First-principles data

The neutral Au vacancy in CoAuAgSn2 (space group P3m1) (30 atoms/cell) was studied in DFT-r2SCAN (remark: doubtful), where its average displacement of first-nearest-neighbor atoms away from the defect site equals -0.033 Å and its largest atomic shift in the host crystal equals 0.123 Å.
W2TiHf2N5 (space group Imm2) was studied in DFT-r2SCAN, where its density equals 13.15 g/cm3, its average nearest-neighbour interatomic distance equals 2.162 Å, its a-axis lattice constant equals 3.093 Å, its unit-cell edge length b equals 4.333 Å, its lattice parameter c equals 15.88 Å and its average bond length from W to its 6 closest atoms equals 2.190 Å.
Hf2CSb (space group P6_3/mmc) was studied in DFT-PBEsol, where its DOS near E_F (about ±0.4 eV) equals 0.417 states/eV per atom.
A sheet of Hf2VSnS8 (space group P2/m) (N = 2 layers) was studied in r2SCAN+D3(BJ), where its CBM depth below vacuum equals 6.30 eV.
Within r2SCAN+D3(BJ), CaYPd4Al2 (space group P-6m2) is found to have a DOS near E_F (about ±0.2 eV) of 0.494 states/eV per atom.
Within DFT-PBEsol, Ca3Ru4Ge4 (space group I-43m) is found to have a DOS near E_F (about ±0.4 eV) of 0.538 states/eV per atom.
NaPb2O6I (space group P2_1/c) was studied in HSE12, where its calculated largest energy gap near the Fermi level equals 4.814 eV and its calculated ε(lowest unoccupied) − ε(highest occupied) equals 4.814 eV.
The neutral Cu vacancy in Mg3Y2Cu (space group R-3m) (24-atom host supercell, chemical potentials taken from the elemental phases) was studied in SOGGA11, where its formation energy E_f equals 0.92 eV.
Within DFT-HSE06, a Pb-on-Al substitution in Sc4Cu2GaAl (space group R-3m) (sublattice concentration 1/4) is found to have a DOS near E_F (about ±0.4 eV) of 0.456 states/eV per atom.
Within DFT-PBEsol, a neutral S-on-Se antisite (site 1 of 2) in CdZn5S4Se2 (space group Pm) (24-atom host supercell, chemical potentials taken from the elemental phases) is found to have a formation energy E_f of -0.23 eV.
the MnGa2O4 (110) surface (space group C2/m) (14.3 Å thick film) was studied in DFT-r2SCAN (remark: not the ground state), where its calculated energy gap equals 0.82 eV.
the Mg4AgGa5 (101) surface (space group P4/mmm) (8.9 Å thick film) was studied in DFT-PBEsol, where its calculated energy gap equals 0.00 eV.
A neutral Co-on-Al antisite in Y3CoAl3Si2 (space group P31m) (27 atoms/cell) was studied in DFT-r2SCAN, where its average displacement of first-nearest-neighbor atoms away from the defect site equals -0.043 Å and its largest atomic shift in the host crystal equals 0.134 Å.
Within DFT-r2SCAN, a Ti-on-In substitution (11-fold site) in Pd2In3 (space group P-3m1) (16.7% Ti doping) is found to have a DOS near E_F (about ±0.4 eV) of 0.391 states/eV per atom.
The neutral Si vacancy (6-fold site) in Sc3Si5 (space group P1) (supercell size: 32 atoms, chemical potential limit: Si-rich) was studied in PET-OMAD-S (machine-learned potential), where its formation energy E_f equals 1.02 eV.
ordered MgSe0.25Te0.75 (space group Amm2) was studied in EV93, where its electron band mass equals 0.25 m_0.
CuMnSeTe (space group Cm) was studied in DFT-PBEsol, where its a-axis lattice constant equals 6.965 Å, its unit-cell edge length b equals 4.074 Å and its lattice parameter c equals 7.036 Å.
Within r2SCAN+D3(BJ), ordered Sr0.5Ca0.5I2 (space group P2/m) is found to have an electron band mass of 0.68 m_0.
Within DFT-HSE06, TaTe2Br2 (space group C2/m) is found to have a DOS near E_F (about ±0.2 eV) of 0.296 states/eV per atom.
Within HSE06+D3(BJ), TaSn2S3Se3 (space group Cm) is found to have a calculated energy gap of 0.00 eV.
Within DFT-r2SCAN, SrMg4Ag2 (space group P4_2/mnm) is found to have an a-axis lattice constant of 8.508 Å, a lattice parameter c of 4.585 Å, a density of 4.008 g/cm3, an average nearest-neighbour interatomic distance of 2.920 Å and a closest atom–atom distance of 2.849 Å.
the Al2O3 (10-10) surface (space group P6_3/mmc) (10.5 Å thick film) was studied in sX-LDA, where its calculated minimum direct band gap equals 3.925 eV. In the lab, bulk Al2O3 (R-3c) shows a band gap of 9.0 eV.
Within BEEF-vdW, Co4Pd (space group P-3m1) (remark: doubtful: it includes the strain energy of another functional's geometry) is found to have an enthalpy of formation of 0.10 eV per atom.
Within DFT-HSE06, an In-on-Mn substitution in MnAl (space group Pm-3m) (sublattice concentration 1/16) is found to have an energy of substitution of 1.68 eV.